Simulation summary

RuIrNiSi6 (P3m1) was studied in GGA-PBE, where its formation energy from the elements equals -0.38 eV atom⁻¹.
Cu2NiSn (F-43m) was studied in r²SCAN, where its density of electronic states g(E) within roughly 0.2 eV on either side of the Fermi level equals 0.372 states/eV per atom and its mean Fermi velocity ⟨vF⟩ equals 8.795 10⁵ m/s.
Within r²SCAN+rVV10, PbSnSe3 (R3m) is found to have a formation energy from the elements of -0.46 eV atom⁻¹.
Within SevenNet-l3i5+D3(BJ) (machine-learned potential), Cs2AgGaCl6 (P-3m1) (uniaxial [0001] strain of +1.6%) is found to have a mean atomic volume of 29.4 Å^3/atom.
NaTl-type LiIn was studied in r²SCAN (remark: without LO-TO splitting), where its highest-frequency Γ mode without LO–TO splitting equals 281 cm^-1.
A 2D form of ordered AlTe0.5Se0.5 (-1% in-plane biaxial strain) was studied in PBE0@PBE (remark: doubtful), where its EA equals 3.16 eV.
GaAl2P2N (Imm2) was studied in GGA-PBEsol, where its formation energy from the elements equals -0.50 eV atom⁻¹.
Within non-SCC DFTB (tight binding), beta-silicon nitride (remark: without LO-TO splitting) is found to have a highest-frequency Γ mode without LO–TO splitting of 1150 cm^-1. Experiment gives Si3N4 (P63/m) a highest zone-centre phonon of 1047 cm⁻¹ (Raman).